DFT results

[r²SCAN] CrRuFeGa (space group F-43m): ΔH_f = 0.0 eV per atom
[r²SCAN] strontium copper telluride (SrCuTe2) (space group Cmcm): ΔH_f = -0.9 eV per atom
[optPBE-vdW] La-Rh-In-Ga compound La4Rh4InGa (space group C2/m): ΔH_f = -0.8 eV per atom
[PET-OMat-S (machine-learned potential)] Pb8S5Se3 (space group Cm), Cm atomic arrangement with 50% mixed pairs: ΔH_f = -0.6 eV per atom
[r²SCAN] Al-Co compound Al3Co (space group Immm): ΔH_f = -0.3 eV per atom [expt.: Al3Co (phase not stated): formation enthalpy = -36.4 kcal/mol (298 K)]
[HSE06] Pb2SeS3 (space group Cmmm): ΔH_f = -0.3 eV per atom
[r²SCAN] indium gallium aluminum arsenide (InGaAl5As7) (space group R3m): ΔH_f = -0.6 eV per atom
[LDA] In8N7Sb (space group P-4m2): ΔH_f = 0.0 eV per atom
[MS1] iridium aluminum boride (Ir2AlB) (space group Cmcm) (remark: doubtful: it includes the strain energy of another functional's geometry): ΔH_f = -0.5 eV per atom
[r²SCAN] hafnium titanium oxide (Hf3Ti2O10) (space group R-3m): ΔH_f = -3.5 eV per atom
[AM05] Pt-Sn compound PtSn (space group Pm-3m): ΔH_f = -0.2 eV per atom [expt.: PtSn (NiAs type, P63/mmc): formation enthalpy = -117 kJ/mol (298 K)]
[AM05] CdSnMg2Te4 (space group I-4): ΔH_f = -0.5 eV per atom
[PBEsol] TaSiC2 (space group Pmm2): ΔH_f = 0.4 eV per atom
[OFR2] Sc-Pd-In compound Sc4Pd3In (space group R-3m): ΔH_f = -0.8 eV per atom
[rev-vdW-DF2] NbMo3Se7Te (space group P3m1): ΔH_f = -0.7 eV per atom
[PBEsol] thallium manganese fluoride (TlMnF6) (space group R-3): ΔH_f = -2.1 eV per atom
[MS1] W2TiSi2C5 (space group P3m1) (remark: doubtful: it includes the strain energy of another functional's geometry): ΔH_f = 0.3 eV per atom
[rev-vdW-DF2] hafnium zirconium vanadium sulfide (HfZrVS6) (space group R3): ΔH_f = -1.4 eV per atom
[r²SCAN] Pb3CGe2 (space group P-4m2): ΔH_f = 0.7 eV per atom
[rev-vdW-DF2] PtMo2Te3Se3 (space group R3): ΔH_f = -0.1 eV per atom
[MACE-MPA-0 (machine-learned potential)] FeNiPt6 (space group I4/mmm): ΔH_f = -0.1 eV per atom
[WC] InGa3N2As2 (space group R3m) (remark: doubtful: it includes the strain energy of another functional's geometry): ΔH_f = 0.0 eV per atom
[PBEsol] Ca-Zn-Hg compound Ca3Zn3Hg (space group Imm2): ΔH_f = -0.3 eV per atom
[r2SCAN+rVV10] C3H3N7S3 (space group P-1): ΔH_f = 0.3 eV per atom
[rev-vdW-DF2] 1T-PdS2 (space group P-3m1): ΔH_f = -0.3 eV per atom [expt.: PdS2 (Pbca): formation enthalpy = -81 kJ/mol (298 K, thermochemical tables)]
[r²SCAN] LuOs2Ge2 (space group I4/mmm): ΔH_f = -0.4 eV per atom
[RPA@PBEsol] Ti-Co-Cu-Al compound TiCoCuAl (space group F-43m) (remark: doubtful: it includes the strain energy of another functional's geometry): ΔH_f = -0.4 eV per atom
[PBE+U] BaNi2Ge2O8 (space group P-3): ΔH_f = -1.8 eV per atom
[SOGGA11] Co3Pb (space group Cmcm): ΔH_f = 0.3 eV per atom
[mBEEF] NbMo2SiC4 (space group P3m1), P3m1 atomic arrangement with 30% mixed pairs (remark: doubtful: it includes the strain energy of another functional's geometry): ΔH_f = 0.3 eV per atom
[r2SCAN+SOC] Ti3Ru3GeSi2 (space group P-62m) (remark: doubtful: it includes the strain energy of another functional's geometry): ΔH_f = -0.8 eV per atom
[PET-OMat-S (machine-learned potential)] ruthenium cobalt silicide (Ru2Co3Si10) (space group R-3m): ΔH_f = -0.4 eV per atom